| Formula | Symmetry | System | Method | Remark | Result | measured |
|---|---|---|---|---|---|---|
| Ag$_2$ZnSiTe$_4$ | I$\bar{4}$2m, No. 121 | - | PET-OMat-S+D3(BJ) (machine-learned potential) | - | G$_{VRH}$ 15.30 GPa; E$_{VRH}$ 41.54 GPa; c$_{11}$ 59.18 GPa; c$_{12}$ 40.15 GPa; c$_{13}$ 43.70 GPa; c$_{33}$ 66.18 GPa | - |
| ZrCoBi | F-43m | -1% uniaxial strain along [110] | GGA-PBEsol | without LO-TO splitting | top zone-centre optical mode 227 cm-1 | - |
| TiHfSi | I4/mmm, No. 139 | - | HSE06 | without LO-TO splitting | top zone-centre optical mode 355 cm-1 | - |
| Al$_4$P$_3$N | P$\bar{4}$3m, No. 215 | - | LDA | - | polycrystalline longitudinal sound velocity 8.386 km/s; transverse elastic wave velocity in the polycrystal 4.752 km/s; Debye characteristic temperature from elastic data 612.3 K | - |
| ordered InP$_{0.75}$Sb$_{0.25}$ | R3m, No. 160 | in the In$_4$As$_3$Sb lattice | r²SCAN | - | mean nearest-neighbour distance 2.645 Å; average distance from the P site to its 4 nearest neighbors 2.656 Å | - |
| RuO2 | Pa-3 | - | GGA-PBEsol | - | density of states N(E) averaged over approximately E$_F$ ± 0.4 eV 0.533 states/eV per atom | - |
| Pt3Se4Te2 | P3m1 | at 0.5 GPa | rVV10 | without LO-TO splitting | top zone-centre optical mode 197 cm-1 | - |
| ZrSn3Te8 | P2/m | - | rVV10 | - | crystal density 6.096 g/cm³; mean nearest-neighbour distance 2.994 Å; lattice constant a 6.017 Å; cell length b 8.748 Å; cell length c 7.625 Å; lattice angle β of the conventional cell 94.89 ° | - |
| CoNiCu | I4mm | - | GGA-PBEsol | - | polycrystalline longitudinal sound velocity 5.977 km/s; transverse elastic wave velocity in the polycrystal 3.187 km/s; Debye characteristic temperature from elastic data 481.0 K | - |
| SnZn$_2$Sc$_3$ | P4/mmm, No. 123 | - | r²SCAN | - | room-temperature resistivity 33.2 μΩ·cm | - |
| MoN | P6$_3$/mmc, No. 194 | - | WC | - | mean atomic volume 9.9 Å³/atom | MoN (P63mc): volume = 10.01 Å³/atom (diffraction) |
| ScAl4N5 | I-4m2 | -1.5% uniaxial strain along [100] | r2SCANh | - | calculated E$_g$^dir 3.733 eV | Sc0.20Al0.80N (wurtzite, P63mc): band gap = 5.4 eV (film, optical absorption) |
| Sn$_2$ZrS$_3$Se$_3$ | P3m1, No. 156 | +1.5% [11$\bar{2}$0] uniaxial strain, lateral dimensions fixed | HSE06+D3(BJ) | - | calculated E$_g$^dir 1.912 eV; E$_{strained}$ − E$_{unstrained}$ 2.106 meV/atom; uniaxial stress σ (positive in tension) 1.917 GPa | - |
| t-Se | - | - | rev-vdW-DF2 | doubtful: two programs disagree under rev-vdW-DF2 | calculated E$_g$^dir 0.496 eV | smallest direct gap = 1.95 eV (at an unstated temperature) |
| NbYN$_2$ | P6$_3$/mmc, No. 194 | +1.5% (0001) biaxial strain | r²SCAN | - | lowest optical phonon frequency at Γ (imaginary shown as negative) 112.8 cm-1 | - |
| W$_3$IrO$_8$ | Immm, No. 71 | - | GGA-PBEsol | - | density of states N(E) averaged over approximately E$_F$ ± 0.4 eV 0.481 states/eV per atom; G$_{VRH}$ 102.2 GPa; E$_{VRH}$ 273.3 GPa; ν (Hill average) 0.338; polycrystalline longitudinal sound velocity 6.167 km/s; transverse elastic wave velocity in the polycrystal 3.053 km/s | - |
| Li$_2$RbAs | R$\bar{3}$m, No. 166 | - | GGA-PBEsol | - | directional harmonic mean hole mass ⟨1/m$_h$*⟩⁻¹ 0.292 m₀; G$_{VRH}$ 14.56 GPa; E$_{VRH}$ 35.37 GPa; c$_{11}$ 71.61 GPa; c$_{12}$ 10.62 GPa | - |
| MgB2Se2S2 | Cm | - | PET-OMat-S+D3(BJ) (machine-learned potential) | - | transverse elastic wave velocity in the polycrystal 2.817 km/s; Debye characteristic temperature from elastic data 353.6 K | - |
| Au$_2$MgCa | P4/mmm, No. 123 | applied [100]–[001] shear of +1.2% | WC | - | density of states N(E) averaged over approximately E$_F$ ± 0.2 eV 0.404 states/eV per atom; Fermi velocity averaged over the Fermi surface 8.205 10⁵ m/s | - |
| MgLiRbSe$_2$ | I$\bar{4}$m2, No. 119 | - | vdW-DF-cx | - | mean atomic volume 26.4 Å³/atom | - |
| Pb4CdTe5 | I4/m | - | GFN1-xTB (tight binding) | - | mean atomic volume 30.0 Å³/atom | - |
| MnNa$_3$H$_6$ | R$\bar{3}$, No. 148 | (11$\bar{2}$0) biaxial strain, ε$_∥$ = -3.6%, ε$_⊥$ = 0 | HSE06 | - | mean nearest-neighbour distance 1.809 Å; d$_{min}$(Na–first shell) 2.110 Å; longest Na–neighbour distance in the first coordination sphere 3.084 Å | - |
| ordered Ga$_{0.2}$Al$_{0.8}$P$_{0.2}$Sb$_{0.8}$ | R3m, No. 160 | +2% (0001) biaxial strain | GGA-PBEsol | - | E$_{strained}$ − E$_{unstrained}$ 7.999 meV/atom; ⟨σ$_∥$⟩ (tension positive) 2.288 GPa | - |
| Pt$_6$Fe$_2$MnMg$_3$ | Cmmm, No. 65 | - | GGA-PBEsol | not the ground state; doubtful: it relaxed to a cell whose proportions differ from the given one's by over 8% | formation enthalpy -0.49 eV atom⁻¹ | - |
| In$_2$Pb$_2$O$_5$ | P4/mmm, No. 123 | - | MACE-MPA-0 (machine-learned potential) | - | formation enthalpy -1.29 eV atom⁻¹ | - |
| MoZr$_4$ | C2/m, No. 12 | in the Ta$_4$Mo lattice | HSE06 | - | calculated band gap E$_g$ 0.00 eV | - |
| NaLi3Zr2Se6 | C2 | - | LDA | doubtful: it includes the strain energy of another functional's geometry | formation enthalpy -1.33 eV atom⁻¹ | - |
| GaAl$_5$ | C2, No. 5 | - | GGA-PBEsol | - | mean atomic volume 22.6 Å³/atom | - |
| Al3B2P5 | R3m | - | PET-MAD-S 1.6 (machine-learned potential) | without LO-TO splitting | top zone-centre optical mode 709 cm-1 | - |
| GeRu$_2$O$_6$ | P$\bar{3}$1m, No. 162 | - | r²SCAN | without LO-TO splitting | top zone-centre optical mode 782 cm-1 | - |
| SnCl3 | C2/m | - | rVV10 | - | mean atomic volume 33.4 Å³/atom | - |
| NbSrNO$_2$ | Ima2, No. 46 | - | HSE06 | - | calculated band gap E$_g$ 2.78 eV | NbSrNO2 (alloy, I4/mcm): band gap = 1.9 eV (optical absorption edge) |